compound & space group & case & method & remark & result & measured \\
\hline
tetragonal Na$_3$NiO$_2$ & P4$_2$/mnm, no. 136 & FM ordering & PBEsol & - & atomic volume 15.3 A^3/atom & - \\
orthorhombic B$_4$Mn$_2$W & Immm, no. 71 & biaxial ε$_∥$ = +3%, (010) plane & MACE-MPA-0 (machine-learned potential) & - & atomic volume 8.7 A^3/atom & - \\
orthorhombic Ag$_2$AsCs$_4$P & Amm2, no. 38 & biaxial ε$_∥$ = +1.6%, (100) plane & r2SCAN & - & calculated smallest valence-to-conduction band gap at the same k-point 1.295 eV & - \\
C6H6IP & P21/m & -1.6% uniaxial strain along [010] & r²SCAN+D3(BJ) & - & strain energy E$_s$ 0.170 meV atom⁻¹; σ$_{uniaxial}$ (tensile > 0) -0.262 GPa & - \\
orthorhombic CaMgO$_{10}$Ti$_4$ & Amm2, no. 38 & - & r2SCAN & - & calculated density 3.106 g/cm^3; average nearest-neighbour interatomic distance 1.839 angstrom; unit cell dimension a 11.43 angstrom; lattice parameter b 3.729 angstrom; c 10.43 angstrom; mean distance between the Ti site and its first-shell neighbors 1.672 angstrom & - \\
trigonal Se$_4$Te$_2$Ti$_2$Zr & P-3m1, no. 164 & - & vdW-DF2 & - & ΔH$_f$ -1.05 eV per atom & - \\
monoclinic AlW$_5$ & C2/m, no. 12 & - & PBEsol & without LO-TO splitting & highest-frequency Γ mode without LO–TO splitting 323 1/cm & - \\
rhombohedral AlAs$_6$In$_6$Sb & R3m, no. 160 & - & SevenNet-l3i5 (machine-learned potential) & - & ΔH$_f$ -0.22 eV per atom & - \\
cubic AsPdRu & F-43m, no. 216 & fixed RuPdP cell & WC & - & density of states within about 0.2 eV of the Fermi energy 0.389 states/eV per atom; average electron speed at the Fermi level 7.172 10⁵ m/s & - \\
tetragonal Pd$_7$W & I4/mmm, no. 139 & external pressure of 1.5 GPa & r2SCAN & - & volume change -0.705 % & - \\
monoclinic lithium chromium oxide (LiCrO$_2$) & C2/m, no. 12 & biaxial ε$_∥$ = +1.5%, (001) plane & PBEsol & - & largest atomic spin magnetic moment 2.643 Bohr magnetons; strain energy E$_s$ 3.498 meV atom⁻¹; mean in-plane stress σ$_∥$ (positive = tensile) 4.781 GPa & unstrained LiCrO2 (R-3m): ordered moment 2.68 μB (for Cr, neutron diffraction) \\
monoclinic NpSi & P2$_1$/m, no. 11 & +4.5% (100) biaxial strain, out-of-plane dimension fixed & PBEsol & - & calculated band gap 0.00 eV & - \\
trigonal Al$_3$As$_3$InSb & P3m1, no. 156 & biaxial ε$_∥$ = +1%, (0001) plane & AM05 & - & calculated band gap 0.49 eV & - \\
monoclinic AlGaO$_8$Ta$_2$ & Cm, no. 8 & - & r2SCAN & - & mean distance between the Ta site and its first-shell neighbors 1.969 angstrom & - \\
monoclinic C$_5$H$_{10}$F$_6$N$_2$O$_4$Se$_2$ & P2$_1$/c, no. 14 & - & r²SCAN-L & - & calculated smallest valence-to-conduction band gap at the same k-point 3.890 eV & - \\
monoclinic tetrafluorobenzene (C$_6$H$_2$F$_4$) & P2$_1$/c, no. 14 & external pressure of 6 GPa & HSE06+D3(BJ) & - & minimum optical phonon frequency ω$_{min}$ at the Γ point (imaginary modes negative) 59.59 1/cm & - \\